MgCaGe2Si2 in R3m, neutral C_{i} center, calculated in a cell of 24 atoms by DFT-LDA → density of states within about 0.4 eV of the Fermi level 0.188 states/eV per atom
MoWTaP3 in P3m1 by optB88-vdW → density of states within about 0.4 eV of the Fermi level 0.417 states/eV per atom
YCu in Pm-3m by GGA-PBEsol → density of states within about 0.4 eV of the Fermi level 0.704 states/eV per atom, shear modulus (Hill average) 36.67 GPa, Young's modulus (Hill average) 95.20 GPa, elastic constant C11 122.2 GPa, elastic constant C12 56.80 GPa, elastic constant C44 39.60 GPa; vs measured: C11 = 113.4 GPa (300 K, experiment quoted from Morris et al. 2004), C12 = 48.4 GPa (300 K, experiment quoted from Morris et al. 2004), C44 = 32.3 GPa (300 K, experiment quoted from Morris et al. 2004)
ordered Pt2Ge0.5Si0.5 in C2/m, Sb_{Si} center, on 1 of 4 sublattice sites by r2SCAN meta-GGA → density of states within about 0.4 eV of the Fermi level 0.259 states/eV per atom
WNbC2 in P-6m2, neutral Vac_{W} center, calculated in a cell of 32 atoms by GGA-PBEsol → density of states within about 0.4 eV of the Fermi level 0.284 states/eV per atom
TiWO4 in Cm, Nb_{W} center (site 1 of 2), 25% Nb doping by PBE+rVV10L → density of states within about 0.4 eV of the Fermi level 0.266 states/eV per atom
ordered PtGe0.5Si0.5 in Pmc21, neutral Si_{Ge} center, calculated in a cell of 32 atoms by GGA-PBEsol → density of states within about 0.4 eV of the Fermi level 0.263 states/eV per atom
MoNbB4 in Pmmm, O_{B} center (site 1 of 2), on 1 of 16 sublattice sites by GGA-PBEsol → density of states within about 0.4 eV of the Fermi level 0.370 states/eV per atom